DFT results

| Formula | Symmetry | System | Theory | Remark | Result | experiment |
|---|---|---|---|---|---|---|
| KNaCdSe2 | I-4m2 | - | r²SCAN+D3(BJ) | - | hole mass (harmonic mean over directions) 0.515 m_e | - |
| As1 Ca1 N1 Zn1 | P4/nmm | - | HSE03 | - | density of states within about 0.2 eV of the Fermi level 0.115 states/eV per atom | - |
| CaZn | P4/mmm | on the lattice of EuZn | MS0 | - | density of states within about 0.4 eV of the Fermi level 0.646 states/eV per atom | - |
| Al1 Ti4 W3 | Pmmm | - | WC | - | density of states within about 0.2 eV of the Fermi level 1.064 states/eV per atom | - |
| CaIrNiP2 | I-4m2 | - | GGA-PBEsol | - | formation energy -0.8 eV per atom | - |
| Ag1 In1 Se3 Sn1 Te1 | P1 | - | GGA-PBEsol | - | transverse speed of sound in a polycrystal 1.585 km/s; elastic Debye temperature 171.7 K; hole mass (harmonic mean over directions) 0.124 m_e | - |
| Al5 As2 N1 P1 Sb1 | Cm | - | AM05 | doubtful: it includes the strain energy of another functional's geometry | energy of mixing from Al5NAs3Sb and Al5NP3Sb in the Cm structure -1.838 meV/atom | - |
| delafossite LaCuO2 | R-3m | - | GGA-PBEsol | - | lowest optical phonon at the zone centre (negative if imaginary) 114.2 cm⁻¹ | - |
| As1 Cs2 Rb1 | Fm3̄m | - | GGA-PBEsol | - | hole mass (harmonic mean over directions) 0.783 m_e; shear modulus (Hill average) 3.95 GPa; Young's modulus (Hill average) 10.72 GPa; elastic constant C11 12.88 GPa; elastic constant C12 12.36 GPa | - |
| Nb1 Pt1 | P4/mmm | - | PET-OMat-S (machine-learned potential) | - | bulk modulus 223 GPa | - |
| As2 Ca1 Mg1 Na2 | P4̄m2 | - | GGA-PBEsol | doubtful | mean electronic relative permittivity 7.670; long-wavelength refractive index (mean over directions) 2.769 | - |
| O2 Te1 Y2 | I4/mmm | at 10 GPa | DD-RSH-CAM | - | calculated band gap 2.0 eV | - |
| As2 Se3 | P3̄m1 | under biaxial strain of +2.4% in the (0001) plane, other dimensions fixed | r²SCAN+D3(BJ) | without LO-TO splitting | highest zone-center phonon 246 cm⁻¹ | - |
| Cs1 In1 Nb1 Te4 Tl1 | I222 | - | HSE | - | calculated band gap 1.8 eV | - |
| W | P6/mmm | - | r²SCAN | - | volume 16 Å³ per atom | W (Im-3m): volume 15.85 Å³/atom (298 K, diffraction) |
| K3 S1 Sc3 Se2 Te3 | Cm | - | GGA-PBEsol | - | longitudinal speed of sound in a polycrystal 4.150 km/s; transverse speed of sound in a polycrystal 2.417 km/s; elastic Debye temperature 264.2 K | - |